DFT results

formula, symmetry, system, experimental value, functional, remark, result
monoclinic Zn₂MgO₃, "Pm, no. 6", -, "Zn2MgO3 (alloy, P63mc): band gap 3.99 eV (film, optical transmission)", DD-PBE0, -, calculated widest gap in the density of states around E_F 4.012 eV; calculated energy gap between occupied and unoccupied states 4.012 eV
orthorhombic LuGaO₃, "Cmcm, no. 63", -, -, GGA-PBEsol, -, atomic volume 10 Å3/atom
beta-Sn, I41/amd, -, -, PBEsol+SOC, -, DOS within ~0.4 eV of E_F 0.497 states/eV per atom
cubic AlCr₄W, "F4̄3m, no. 216", -, -, vdW-DF-C09, -, DOS within ~0.4 eV of E_F 0.673 states/eV per atom
orthorhombic NiIr₂(010) slab, "Immm, no. 71", slab thickness = 12.9 Å, -, GGA-PBEsol, -, workfunction 5.6 eV
monoclinic Sc₂S₃(010) slab, "C2/c, no. 15", slab thickness = 16.3 Å, "Sc2S3 (Fddd): optical gap 2.53 eV (at an unstated temperature, by diffuse reflectance, on a powder)", HSE, -, calculated minimum direct band gap 2.225 eV
cubic Mo₅Nb₃, "Im3̄m, no. 229", "Ti replacing Nb, 1 of 12 replaced", -, r²SCAN, -, unit cell dimension a 6.392 angstrom; ⟨d⟩ from the doped site to its 8 NNs 2.766 angstrom; change in average atomic volume -0.406 %
trigonal Sn₂CuNi, "P3̄m1, no. 164", "Al replacing Sn, 1 of 18 replaced", -, r²SCAN, -, DOS within ~0.4 eV of E_F 0.385 states/eV per atom
LaYNi2Ge4, C2, "Sb substituting for Ge (site 1 of 4), 1 in 16", -, r²SCAN+rVV10, -, DOS within ~0.4 eV of E_F 0.392 states/eV per atom
hexagonal Zn₂Sr(112̄0) slab, "P6₃/mmc, no. 194", slab thickness = 8.7 Å, -, r²SCAN+D3(BJ), -, surface energy 0.9 J/m^2
orthorhombic GaPd₄La₂As₃, "C222, no. 21", "Ag replacing Pd (site 3 of 3), 1 of 12 replaced", -, HSE, -, DOS within ~0.4 eV of E_F 0.350 states/eV per atom
tetragonal RhNbBaAs₂(100) slab, "I4̄m2, no. 119", slab thickness = 10.2 Å, -, r²SCAN, -, workfunction 3.8 eV
tetragonal ordered Mg₀.₄Cd₀.₆Te(100) slab, "I4̄m2, no. 119", slab thickness = 6.9 Å, -, r²SCAN, -, surface energy 0.3 J/m^2
rhombohedral ZnCu₂IrSc₄, "R3̄m, no. 166", "neutral Sc vacancy (8-fold site), 32-atom cell, μ_i = μ_i(pure element)", -, GGA-PBEsol, -, defect formation enthalpy ΔH_f 2.8 eV
Lu2O3, R-3c, "(10-11) surface, 9.2 Å film", bulk Lu2O3 (Ia-3): band gap 5.5 eV, N12, -, calculated minimum direct band gap 3.048 eV
tetragonal Ag₃AuSc₂, "P4mm, no. 99", "Pb replacing Ag (next to 5 Ag and 5 Sc), 1 of 12 replaced", -, GGA-PBEsol, -, DOS within ~0.4 eV of E_F 0.324 states/eV per atom
tetragonal FeZr₃(110) slab, "P4/mmm, no. 123", slab thickness = 4.5 Å, -, r²SCAN, doubtful: it includes the strain energy of another functional's geometry, surface energy 1.5 J/m^2
monoclinic ordered Al₀.₇₅Ga₀.₂₅Te₀.₂₅Se₀.₂₅S₀.₅, "Pm, no. 6", -, -, r²SCAN, -, transverse acoustic velocity v_T in polycrystalline form 2.293 km s⁻¹; Debye temperature from elastic wave velocities 256.9 K
monoclinic SnAg₂SSe₂, "Cm, no. 8", "Cd replacing Ag, 1 of 12 replaced", -, r²SCAN, doubtful, substitution energy E_sub -0.5 eV
tetragonal AuK₅O₂Te, "P4/mmm, no. 123", "Pb replacing Au, 1 of 4 replaced", -, EV93, -, net spin magnetic moment per cell 1.002 Bohr magnetons; largest single-site spin moment (m_max) 0.150 Bohr magnetons
orthorhombic Al₄AuPdY₂(010) slab, "Amm2, no. 38", slab thickness = 10.9 Å, -, SCAN+rVV10, -, workfunction 4.2 eV
tetragonal TaO₂(110) slab, "I4₁/a, no. 88", slab thickness = 6.8 Å, -, SG4, -, ionization potential 4.2 eV
hexagonal Zn₆HfSc₂, "P6/mmm, no. 191", -, -, GGA-PBEsol, -, bulk elastic modulus 99 GPa
triclinic ordered Ga₀.₅Al₀.₅As₀.₁₂₅Sb₀.₈₇₅, "P1, no. 1", "neutral Ga antisite on the Al site (site 4 of 4), 32-atom cell, μ_i = μ_i(pure element)", -, LDA, doubtful: it includes the strain energy of another functional's geometry, defect formation enthalpy ΔH_f 0.1 eV